First-principles data

LiFe2F6 [P321]
functional: HSE06
mean atomic volume: 11.7 A^3/atom
experiment: LiFe2F6 (P42nm): volume 11.34 Å³/atom (diffraction)

Ba3Hf2O7 [I4/mmm]
functional: HSE06
mean atomic volume: 15.8 A^3/atom

SrRh$_{2}$Ga$_{2}$ intermetallic [I4/mmm]
functional: r²SCAN
mean atomic volume: 19.2 A^3/atom

Na5Sc3Mo2Te10 [C2/m]
functional: r²SCAN
mean atomic volume: 28.3 A^3/atom

silver lanthanum magnesium telluride (Ag$_{2}$La$_{2}$MgTe$_{5}$) [R3m]
functional: r²SCAN+rVV10
mean atomic volume: 33.6 A^3/atom

CaPbF$_{6}$ (calcium hexafluoroplumbate(IV)) [R$\bar{3}$]
functional: r²SCAN
mean atomic volume: 16.9 A^3/atom

brannerite-type magnesium metavanadate
functional: r²SCAN+U
mean atomic volume: 11.2 A^3/atom
experiment: volume 11.28 Å³/atom (diffraction)

titanium beryllium germanide (TiBeGe) [P4/nmm]
functional: r²SCAN+rVV10
mean atomic volume: 13.2 A^3/atom

TlICl$_{4}$ [Cccm]
functional: r²SCAN
mean atomic volume: 39.7 A^3/atom

manganese iron silicide (MnFeSi$_{3}$) [Pcc2]
functional: r²SCAN
mean atomic volume: 12.1 A^3/atom

LaYSi2 [I41md]
functional: r²SCAN
mean atomic volume: 24.1 A^3/atom

cesium thallium bismuth bromide (Cs$_{2}$TlBiBr$_{6}$) [I4/m]
functional: r²SCAN+rVV10
mean atomic volume: 40.2 A^3/atom

LaBiCo2O6 [P4mm]
functional: r²SCAN
mean atomic volume: 13.0 A^3/atom

rhenium iron cobalt silicide (Re$_{2}$FeCoSi$_{2}$) [Ama2]
functional: r²SCAN
mean atomic volume: 11.6 A^3/atom

calcium nickel aluminum oxide (CaNi$_{2}$AlO$_{6}$) [C2]
functional: r²SCAN+rVV10
mean atomic volume: 11.3 A^3/atom

Rb$_{2}$TeI$_{6}$ (rubidium hexaiodotellurate(IV)) [Fm$\bar{3}$m]
functional: GGA-PBE
mean atomic volume: 47.2 A^3/atom

2H-barium nickel trioxide
functional: PBE+U
mean atomic volume: 13.6 A^3/atom
experiment: volume 13.20 Å³/atom (diffraction)

EuPdPt [Cmcm]
functional: r²SCAN
mean atomic volume: 19.5 A^3/atom

HgZrTeO6 [P42nm]
functional: r²SCAN+rVV10
mean atomic volume: 13.0 A^3/atom

nickel iron selenide (Ni$_{3}$Fe$_{3}$Se$_{8}$) [R$\bar{3}$m]
functional: r²SCAN
mean atomic volume: 19.3 A^3/atom

gadolinium tantalum niobium carbide (GdTaNb$_{3}$C$_{5}$) [R3m]
functional: r²SCAN
mean atomic volume: 12.1 A^3/atom

Ti$_{2}$Al intermetallic [P6$_{3}$/mmc]
functional: r²SCAN
mean atomic volume: 16.4 A^3/atom

cesium manganese sulfide (Cs$_{2}$MnS$_{2}$) [Ibam]
functional: GGA-PBE
mean atomic volume: 33.3 A^3/atom
experiment: volume 33.54 Å³/atom (diffraction)

Lu3RhO6 [R-3]
functional: r²SCAN
mean atomic volume: 13.0 A^3/atom

BaHgPb intermetallic [P6$_{3}$mc]
functional: r²SCAN
mean atomic volume: 34.2 A^3/atom

tantalum cobalt telluride (Ta$_{3}$CoTe) [P4/nmm]
functional: r²SCAN+rVV10
mean atomic volume: 18.7 A^3/atom

lutetium tantalum vanadium boride (LuTa$_{2}$VB$_{8}$) [P6/mmm]
functional: r²SCAN
mean atomic volume: 9.2 A^3/atom

B4 Dy1 Ni4 [F-43m], NM calculation
functional: GGA-PBE
mean atomic volume: 10.0 A^3/atom

ZrOSe [P4/nmm]
functional: r²SCAN
mean atomic volume: 15.0 A^3/atom

LiAlO2 [C2/m]
functional: r²SCAN
mean atomic volume: 7.8 A^3/atom
experiment: LiAlO2 (P41212): volume 10.43 Å³/atom (345 K, diffraction)

barium zirconium titanium oxide (Ba$_{2}$ZrTiO$_{6}$) [Fm$\bar{3}$m]
functional: r²SCANh
mean atomic volume: 13.6 A^3/atom

strontium bismuth hydride (Sr$_{2}$BiH) [P4/nmm]
functional: r²SCAN
mean atomic volume: 28.3 A^3/atom